Calculations on CoNiAl₂ [P4/mmm] (+3% biaxial strain in the (001) plane) with DFT (PBEsol) (remark: doubtful) yield an elastic strain energy of 6.551 meV/atom.
With AM05, we obtain for Pb₂ZrHfO₆ [P4/mmm] (remark: doubtful) a hole eff. mass (directional harmonic avg.) of 1.701 m_0.
Calculations on Mn2P2O7 [P21/c] (+1.6% biaxial strain in the (001) plane, other dimensions held) with RPBE (remark: not the ground state) yield a magnetic moment of 0.9 μ_B/atom.
With DFT (PBE), we obtain for Ba₂BiSbO₆ [Fm3̄m] (+2.4% biaxial strain in the (001) plane) a mean atomic volume of 17 Å3/atom. Measurements on unstrained Ba2BiSbO6 (Fm-3m) find a volume of 15.79 Å³/atom (diffraction).